Simulation summary

ordered SrHf0.5Ti0.5O3 (space group P4/mmm)
functional: GGA-PBEsol
cell parameter a: 5.640 Å
cell length c: 4.019 Å
volumetric mass density: 6.464 g cm⁻³
average nearest-neighbor distance: 2.137 Å

RuNiGe2 (space group Pmn2_1), at 15 gigapascals
functional: r²SCAN
cell parameter a: 3.059 Å
unit cell dimension b: 5.508 Å
cell length c: 6.227 Å
volumetric mass density: 9.654 g cm⁻³
average nearest-neighbor distance: 2.355 Å
d_min(Ni–first shell): 2.365 Å

ordered Mg0.5Cd0.25Zn0.25O (space group P4/mmm)
functional: GGA-PBEsol
cell parameter a: 4.402 Å
cell length c: 4.402 Å
volumetric mass density: 5.653 g cm⁻³
average nearest-neighbor distance: 2.201 Å

FeSb2 (iron diantimonide) (space group I4/mcm)
functional: GGA-PBEsol
cell parameter a: 6.282 Å
cell length c: 5.666 Å
volumetric mass density: 8.892 g cm⁻³
average nearest-neighbor distance: 2.739 Å
d_min(Sb–first shell): 2.739 Å
longest center-to-vertex distance in the Sb coordination polyhedron: 3.514 Å
experiment: FeSb2 (loellingite, Pnnm): density = 8.16 g/cm³ (298 K)

Hf3Al3C5 (space group P63/mmc), -2% biaxial strain in the (0001) plane
functional: r²SCAN
cell parameter a: 3.252 Å
cell length c: 27.66 Å
volumetric mass density: 8.869 g cm⁻³
average nearest-neighbor distance: 2.102 Å
d_min(C–first shell): 1.878 Å
longest center-to-vertex distance in the C coordination polyhedron: 2.325 Å

LiHfZr2 (space group Pmm2), uniaxial strain ∥ [001]: +1.5%
functional: GGA-PBEsol
cell parameter a: 2.993 Å
unit cell dimension b: 5.039 Å
cell length c: 5.582 Å
volumetric mass density: 7.257 g cm⁻³
average nearest-neighbor distance: 2.993 Å
d_min(Li–first shell): 2.993 Å

CsNiSO4 (space group Pnma)
functional: PBE+U
cell parameter a: 9.002 Å
unit cell dimension b: 5.246 Å
cell length c: 11.36 Å

Na4NCl (space group P-6m2)
functional: rev-vdW-DF2
cell parameter a: 4.363 Å
cell length c: 7.129 Å
volumetric mass density: 1.998 g cm⁻³
average nearest-neighbor distance: 2.571 Å

AlB7P8 (space group Pmm2)
functional: r²SCAN+D3(BJ)
cell parameter a: 3.271 Å
unit cell dimension b: 14.56 Å
cell length c: 5.753 Å
volumetric mass density: 2.124 g cm⁻³
average nearest-neighbor distance: 1.880 Å

ordered Ge0.375Si0.625 (space group Pm), uniaxial strain ∥ [100]: -1.6%
functional: GGA-PBE
cell parameter a: 6.694 Å
unit cell dimension b: 3.945 Å
cell length c: 12.99 Å
volumetric mass density: 3.470 g cm⁻³
average nearest-neighbor distance: 2.386 Å
d_min(Ge–first shell): 2.383 Å

La2TlCoO6 (space group P2_1/c)
functional: PBE+U
cell parameter a: 5.662 Å
unit cell dimension b: 6.003 Å
cell length c: 9.903 Å
β angle of the conventional unit cell: 123.7 °

Fe6CoNi5 (space group P4/mmm), +2% biaxial strain in the (001) plane
functional: GGA-PBEsol
cell parameter a: 3.574 Å
cell length c: 10.28 Å
volumetric mass density: 8.694 g cm⁻³
average nearest-neighbor distance: 2.472 Å
d_min(Fe–first shell): 2.463 Å
longest center-to-vertex distance in the Fe coordination polyhedron: 2.527 Å

CdSnO2 (space group P4/nmm)
functional: rev-vdW-DF2
cell parameter a: 4.053 Å
cell length c: 8.006 Å
volumetric mass density: 6.644 g cm⁻³
average nearest-neighbor distance: 2.241 Å
d_min(Sn–first shell): 2.295 Å
longest center-to-vertex distance in the Sn coordination polyhedron: 2.295 Å

CrB-type calcium monosilicide
functional: GGA-PBE
cell parameter a: 4.544 Å
unit cell dimension b: 10.76 Å
cell length c: 3.902 Å
volumetric mass density: 2.372 g cm⁻³
average nearest-neighbor distance: 2.771 Å
d_min(Ca–first shell): 3.088 Å
experiment: a = 4.59, b = 10.795, c = 3.91 Å (diffraction, on the paper's own axes), density = 2.39 g/cm³

ordered CdS0.5Se0.5 (space group P-4m2), biaxially strained by -1.5% in the (110) plane
functional: GGA-PBE
cell parameter a: 4.304 Å
cell length c: 11.94 Å
volumetric mass density: 5.047 g cm⁻³
average nearest-neighbor distance: 2.608 Å
d_min(S–first shell): 2.574 Å
longest center-to-vertex distance in the S coordination polyhedron: 2.577 Å

4H-Ge (space group P63/mmc)
functional: GGA-PBEsol
cell parameter a: 4.004 Å
cell length c: 13.13 Å
volumetric mass density: 5.293 g cm⁻³
average nearest-neighbor distance: 2.451 Å
minimum Ge–neighbor distance d_min: 2.448 Å
experiment: a = 3.99, c = 13.107 Å (4-layer polytype, powder X-ray diffraction refinement); Ge (diamond, Fd-3m): density = 5.3267 g/cm³ (300 K)

Sc5GaN6 (space group P4/mmm)
functional: GGA-PBEsol
cell parameter a: 3.146 Å
cell length c: 13.28 Å
volumetric mass density: 4.783 g cm⁻³
average nearest-neighbor distance: 2.186 Å
d_min(N–first shell): 2.142 Å
longest center-to-vertex distance in the N coordination polyhedron: 2.259 Å

In2AlAs3 (space group P3m1), uniaxial strain ∥ [1-100]: -1%
functional: GGA-PBEsol
cell parameter a: 4.176 Å
cell length c: 10.31 Å
volumetric mass density: 5.096 g cm⁻³
average nearest-neighbor distance: 2.534 Å
d_min(In–first shell): 2.594 Å
longest center-to-vertex distance in the In coordination polyhedron: 2.637 Å

AlB4N5 (space group Cm)
functional: rev-vdW-DF2
cell parameter a: 9.836 Å
unit cell dimension b: 2.605 Å
cell length c: 8.253 Å
volumetric mass density: 2.518 g cm⁻³
average nearest-neighbor distance: 1.468 Å
β angle of the conventional unit cell: 119.0 °

PdPb2 (space group I4/mcm), biaxially strained by -0.5% in the (001) plane
functional: r²SCAN
cell parameter a: 6.910 Å
cell length c: 5.928 Å
volumetric mass density: 12.22 g cm⁻³
average nearest-neighbor distance: 2.974 Å
d_min(Pd–first shell): 2.964 Å
longest center-to-vertex distance in the Pd coordination polyhedron: 2.979 Å
experiment: unstrained PdPb2 (C16, I4/mcm): a = 6.865, c = 5.844 Å

CdV2O6 (cadmium metavanadate) (space group Fm-3m), at 15 gigapascals
functional: GGA-PBE
cell parameter a: 7.323 Å
volumetric mass density: 5.249 g cm⁻³
average nearest-neighbor distance: 1.915 Å
d_min(V–first shell): 1.831 Å
longest center-to-vertex distance in the V coordination polyhedron: 1.831 Å
relative volume variation: -6.545 %
experiment: CdV2O6 (C2/m) at ambient pressure: density = 4280 kg/m³, or 4.28 g/cm³

Ni3Fe5 (space group Cmm2), at 12 GPa
functional: GGA-PBEsol
cell parameter a: 3.111 Å
unit cell dimension b: 3.617 Å
cell length c: 14.58 Å
volumetric mass density: 9.216 g cm⁻³
average nearest-neighbor distance: 2.373 Å

AgIn2 (space group C2/m)
functional: GGA-PBEsol
cell parameter a: 10.21 Å
unit cell dimension b: 4.241 Å
cell length c: 3.144 Å
volumetric mass density: 8.645 g cm⁻³
average nearest-neighbor distance: 3.049 Å
β angle of the conventional unit cell: 107.6 °

Pb2AlVO6 (space group P4/mmm), at 4 GPa
functional: GGA-PBE
cell parameter a: 3.843 Å
cell length c: 7.691 Å
volumetric mass density: 8.601 g cm⁻³
average nearest-neighbor distance: 2.043 Å
avg. NN distance at the Al site (6 neighbors): 1.942 Å